Calculated properties

Pb2ZnO2Br2 (C2/m), on the lattice of Pb2ZnO2I2 by BEEF-vdW -> calculated smallest valence-to-conduction band gap at the same k-point 2.774 eV
orthorhombic AlIn2Sb3 (C222_1) by r2SCAN -> calculated smallest valence-to-conduction band gap at the same k-point 0.668 eV
zinc-blende AlP (F-43m), -1% biaxial strain in the (110) plane by r2SCANh -> calculated smallest valence-to-conduction band gap at the same k-point 4.546 eV, elastic strain energy 2.552 meV/atom, half-trace of the in-plane stress tensor (compression negative) -1.963 GPa; vs observed: unstrained AlP (F-43m): smallest direct gap 3.62 eV
orthorhombic BeCaBaSb2 (Cmc2_1), (100)-plane biaxial strain: +1.6%, cell clamped out of plane by HSE06 -> calculated smallest valence-to-conduction band gap at the same k-point 0.967 eV
Cu2GaAsSe4 (I-42m) by CAM-B3LYP -> calculated smallest valence-to-conduction band gap at the same k-point 3.469 eV
monoclinic CdKClBr2 (P2_1/m), at the lattice parameters of RbCdClBr2 by r2SCAN+D3(BJ)-ATM -> calculated smallest valence-to-conduction band gap at the same k-point 3.632 eV
4H-SnS2 (P6_3mc), at 3 GPa by HSE06+D3(BJ) -> calculated smallest valence-to-conduction band gap at the same k-point 2.279 eV; vs observed: SnS2 (CdI2 type, P-3m1) at ambient pressure: smallest direct gap 2.88 eV (single crystal, forbidden direct transitions, optical absorption)
half-Heusler PtTiGe (F-43m), at 6 GPa by MS2 -> calculated smallest valence-to-conduction band gap at the same k-point 2.037 eV
ZnPb3O4 (Pmm2) by HSE06 -> calculated smallest valence-to-conduction band gap at the same k-point 3.180 eV, directional harmonic mean hole mass ⟨1/mh*⟩⁻¹ 1.314 m_0
CsHO (Cmc21) by SOGGA11-X -> calculated smallest valence-to-conduction band gap at the same k-point 7.243 eV
hexagonal Al2CuAuO4 (P-6m2) by LAK -> calculated smallest valence-to-conduction band gap at the same k-point 2.565 eV
tetragonal InScN2 (P-4m2), +1.5% uniaxial deformation along [001] by WC -> calculated smallest valence-to-conduction band gap at the same k-point 1.871 eV
tetragonal Co2ZrHfAs2 (P-4m2), at the lattice parameters of HfZrIr2As2 by r2SCAN+rVV10 -> calculated smallest valence-to-conduction band gap at the same k-point 1.151 eV
3R-MoSSe by TASK -> calculated smallest valence-to-conduction band gap at the same k-point 1.745 eV
cubic InAuTi (F-43m) by r2SCAN0 -> calculated smallest valence-to-conduction band gap at the same k-point 1.983 eV
orthorhombic PtSrO3 (Imma), -2% isotropic strain within the (100) plane by PBEsol -> calculated smallest valence-to-conduction band gap at the same k-point 0.227 eV
cubic AuBa2P (Fm-3m) by HISS+SOC -> calculated smallest valence-to-conduction band gap at the same k-point 1.392 eV
rhombohedral Al3In5Sb8 (R3m) by HSE06 -> calculated smallest valence-to-conduction band gap at the same k-point 0.756 eV
tetragonal AlBP2 (P-4m2), uniaxial [110] strain of -1.5%, laterally clamped by LDA (VWN) -> calculated smallest valence-to-conduction band gap at the same k-point 0.609 eV
trigonal Zn2MgO3 (P3m1), +2% isotropic strain within the (0001) plane by optB88-vdW -> calculated smallest valence-to-conduction band gap at the same k-point 1.412 eV; vs observed: Zn2MgO3 (alloy, P63mc): band gap 3.99 eV (film, optical transmission)
wurtzite ZnO (P63mc), +1.5% shear strain between [0001] and [11-20] by DD-PBE0 -> calculated smallest valence-to-conduction band gap at the same k-point 2.408 eV; vs observed: unstrained ZnO (P63mc): band gap 3.2 eV (300 K)
tetragonal CuLa2LiO2S2 (P-4m2) by HSE06 -> calculated smallest valence-to-conduction band gap at the same k-point 3.339 eV
monoclinic Sc2Ca2O5 (C2/m) by revM06 -> calculated smallest valence-to-conduction band gap at the same k-point 7.151 eV
trigonal Y2Cs2S3Te (P3m1), (0001)-plane biaxial strain: -4.5%, cell clamped out of plane by HSE06 -> calculated smallest valence-to-conduction band gap at the same k-point 2.022 eV
monoclinic SiSSe (C2/m) by r2SCAN+D3(BJ) -> calculated smallest valence-to-conduction band gap at the same k-point 2.905 eV
herzenbergite (SnS), at 4 GPa by optB88-vdW -> calculated smallest valence-to-conduction band gap at the same k-point 0.657 eV; vs observed: SnS (orthorhombic, Pnma) at ambient pressure: smallest direct gap 1.3 eV
cubic antiperovskite SnSr3O, uniaxial [001] strain of +1.6%, laterally clamped by HSE06 -> calculated smallest valence-to-conduction band gap at the same k-point 0.166 eV, elastic strain energy 2.049 meV/atom, uniaxial stress σ (positive in tension) 1.518 GPa
rhombohedral Bi2BaLi4 (R-3m) by HSE06 -> calculated smallest valence-to-conduction band gap at the same k-point 1.286 eV
tetragonal GaBP2 (P-4m2), -1.6% uniaxial deformation along [100] by PBEsol (remark: doubtful: the gap is so narrow that the bands may be crossed or inverted) -> calculated smallest valence-to-conduction band gap at the same k-point 0.469 eV
LaAlTe2 (Pm), -1.2% uniaxial strain along [001] by SCAN0 -> calculated smallest valence-to-conduction band gap at the same k-point 1.617 eV
rhombohedral AlSiS (R-3m), (0001)-plane biaxial strain: +1.5%, cell clamped out of plane by HSE06+D3(BJ) -> calculated smallest valence-to-conduction band gap at the same k-point 2.207 eV
tetragonal HgBeGe2As4 (I-42m) by HSEsol (remark: doubtful) -> calculated smallest valence-to-conduction band gap at the same k-point 0.237 eV